DFT results

[r²SCAN] ThO2 (space group Fm-3m) (remark: without LO-TO splitting): maximum zone-center phonon frequency (no LO-TO splitting) = 452 cm-1 [experimental value: highest zone-centre phonon = 466 cm⁻¹ (by Raman spectroscopy, on a single crystal)]
[LDA] mercury(I) fluoride (space group No. 139), pressurized to 8 GPa (remark: doubtful: it relaxed to a cell whose proportions differ from the given one's by over 8%; without LO-TO splitting): maximum zone-center phonon frequency (no LO-TO splitting) = 347 cm-1